Simulation summary

cubic AgInGaBi [F-43m, no. 216] | r²SCAN | volume 24 Å³ per atom
RaCo(SO4)2 [P-1] | r2SCAN+U | volume 14 Å³ per atom
tetragonal MnPd6Sn [P4/mmm, no. 123] | r²SCAN | volume 15 Å³ per atom
orthorhombic CaMgAuGa [Cmc2_1, no. 36] | r²SCAN | volume 21 Å³ per atom
monoclinic La3GaP [C2/m, no. 12] | r2SCAN+rVV10 | volume 31 Å³ per atom
C14H10ClN3O3S [P-1] | r2SCAN+rVV10 | volume 11 Å³ per atom
Bi6SnTe10 [R-3m] | r2SCAN+rVV10 | volume 35 Å³ per atom
Cs3CeU2S6 [C2/m] | r2SCAN+rVV10 | volume 31 Å³ per atom
monoclinic NaLi4TaO5 [C2/m, no. 12] | r²SCAN | volume 10 Å³ per atom
orthorhombic NdRu2B2 [Fddd, no. 70] | r²SCAN | volume 15 Å³ per atom
trigonal Ba3Ga2HfO8 [P-3m1, no. 164] | r²SCAN | volume 16 Å³ per atom
tetragonal CrCo3Ni4 [I4/mmm, no. 139] | r²SCAN | volume 11 Å³ per atom
trigonal SrSnF6 [P312, no. 149] | r²SCAN | volume 17 Å³ per atom
tetragonal Hf4MnZn3 [P4/mmm, no. 123] | r²SCAN | volume 17 Å³ per atom
Cs6HBr2Cl3 [C2/m] | r2SCAN+rVV10 | volume 42 Å³ per atom
tetragonal VPt8 [I4/mmm, no. 139] | r²SCAN | volume 15 Å³ per atom
triclinic cesium niobate (CsNbO3) [P-1, no. 2] | r²SCAN | volume 19 Å³ per atom [measured: CsNbO3 (P21/c): volume = 18.67 Å³/atom (diffraction)]
hexagonal MgPd2Sb [P6_3/mmc, no. 194] | r²SCAN | volume 18 Å³ per atom
monoclinic Na2UPuS4 [P2/m, no. 10] | r²SCAN | volume 24 Å³ per atom
hexagonal BaRh4B [P6/mmm, no. 191] | r²SCAN | volume 16 Å³ per atom
monoclinic Yb2Zr4O11 [Cm, no. 8] | r²SCAN | volume 12 Å³ per atom
CuHgPtO4 [Imma] | r²SCAN | volume 13 Å³ per atom
tetragonal Ni5GeSb [P4/mmm, no. 123] | r²SCAN | volume 13 Å³ per atom
PbC12N4H10Cl2 [P-1] | r2SCAN+rVV10 | volume 12 Å³ per atom [measured: volume = 12.64 Å³/atom (100 K, diffraction)]
orthorhombic MoPt [Amm2, no. 38] | r²SCAN | volume 15 Å³ per atom
hexagonal Sc5Sn3As [P6_3/mcm, no. 193] | r²SCAN | volume 22 Å³ per atom
hexagonal Sr3ZnAl3Ge2 [P-62m, no. 189] | r²SCAN | volume 24 Å³ per atom
hexagonal Pt2BiTe [P-6m2, no. 187] | r²SCAN | volume 22 Å³ per atom
CaCr4C4 [I4/m] | r²SCAN | volume 11 Å³ per atom
monoclinic Cs3YSc2Se6 [C2/m, no. 12] | r2SCAN+rVV10 | volume 30 Å³ per atom
Y4NiRu3 [I4/mmm] | r²SCAN | volume 19 Å³ per atom
hexagonal CaPd5 [P6/mmm, no. 191] | r²SCAN | volume 18 Å³ per atom [measured: volume = 16.15 Å³/atom (diffraction)]